DFT results

[DFT-r2SCAN] reidite (ZrSiO4) (I41/a), Ir substituting for Zr, 1 in 8: unit-cell edge length a = 4.728 Å, c-axis lattice parameter = 10.60 Å, change in cell volume per atom = 0.206 %
[DFT (LDA)] PtSnTe (Pca2₁): DOS within ~0.4 eV of EF = 0.164 states/eV per atom
[PET-OMat-S (machine-learned potential)] Ni₃Cu₄ (C2/m), (001) face, 10.4-Å-thick slab: specific surface energy = 1.96 J/m2
[DFT-r2SCAN] HfTi₂Zn₃ (P4/mmm), neutral Zn antisite on the Ti site, 24-site supercell, all Δμ = 0 relative to the elemental phases: ΔEf = 0.63 eV
[DFT-r2SCAN] K₂MgCoH₆ (P3̄): unit-cell edge length a = 5.765 Å, c-axis lattice parameter = 4.819 Å
[AM05] Sr₄SbTe₃ (Pm3̄m), Pb-on-Sb substitution, 1/4 substitution: DOS within ~0.4 eV of EF = 0.467 states/eV per atom
[DFT-PBEsol] Co₂Pt₂Ni₇ (C2/m): lowest optical phonon frequency at Γ (imaginary shown as negative) = 94.78 1/cm
[DFT-r2SCAN] wurtzite CdS (P63mc), Zr substituting for Cd, 1 in 18: unit-cell edge length a = 4.176 Å, c-axis lattice parameter = 6.772 Å, mean dopant–neighbour distance over the 4 closest atoms = 2.542 Å, change in cell volume per atom = 0.645 %
[HSE03] perovskite cadmium metastannate: computed energy gap = 2.38 eV [expt.: band gap 3.0 eV (powder)]
[BLYP] In₄AlN₂As₃ (R3m), (112̄0) face, 5.9-Å-thick slab (remark: doubtful: it includes the strain energy of another functional's geometry): specific surface energy = 0.32 J/m2
[DFT-PBEsol] YAg₇Al₅ (C2), Si-on-Al substitution (next to 6 Ag and 4 Al), 1/10 substitution: energy of substitution = 0.55 eV
[HSE06@PBE] GaAl₂As₃ (P3m1), (112̄0) face, 6.0-Å-thick slab: computed energy gap = 1.00 eV
[DFT-PBEsol] NaLi2Ba3SbBi2 (Amm2): formation energy from the elements = -0.84 eV per atom
[DFT (LDA)] Ti₂WSi₂, (101)-oriented slab, ~11 Å thick, indexed on the ordered crystal's axes, outermost Ti replaced by Hf: work function Φ = 3.99 eV
[DFT-r2SCAN] In₃Al₄N₇ (Imm2), C-on-N substitution (next to 3 Al and 1 In), 1/14 substitution: computed max. energy gap near EF = 0.847 eV, computed HOMO-LUMO gap = 0.072 eV
[DFT (LDA)] BaAu₂GaGe (P4/nmm), (100) face, 9.2-Å-thick slab: DOS within ~0.2 eV of EF = 0.555 states/eV per atom